Calculated properties

When Li5TaO5 in C2/m is calculated with SevenNet-l3i5 (machine-learned potential) (remark: without LO-TO splitting), the ω_max(Γ) is 717 cm^-1.
When GaTaC2 in P6_3mc is calculated with DFT-PBE (remark: without LO-TO splitting), the ω_max(Γ) is 823 cm^-1.
We ran DFT-r2SCAN on L12 ScPd3 in Pm-3m (remark: without LO-TO splitting) and found that its ω_max(Γ) is 208 cm^-1.
When ZrSiC2 in P3m1 is calculated with DFT-PBEsol (remark: without LO-TO splitting), the ω_max(Γ) is 844 cm^-1.
We ran MACE-MPA-0 (machine-learned potential) on TaSi3Ge4 in P-4m2 (remark: without LO-TO splitting) and found that its ω_max(Γ) is 328 cm^-1.
We ran Tersoff (force field) on wurtzite SiGe in P6_3mc (under uniaxial strain of -2.4% in the [0001] direction) (remark: without LO-TO splitting) and found that its ω_max(Γ) is 463 cm^-1. Measurements on Si0.5Ge0.5 (diamond-type random alloy, Fd-3m) find a highest zone-centre phonon of 490 cm⁻¹ (film, 300 K, Raman scattering).
When BaAlSi in P-6m2 (biaxially strained by -1.5% in the (0001) plane, cell otherwise fixed) is calculated with PET-OMAD-S (machine-learned potential) (remark: without LO-TO splitting), the ω_max(Γ) is 431 cm^-1.
We ran SevenNet-0 (machine-learned potential) on Na2CuSbO4 in P-6m2 (remark: without LO-TO splitting) and found that its ω_max(Γ) is 751 cm^-1.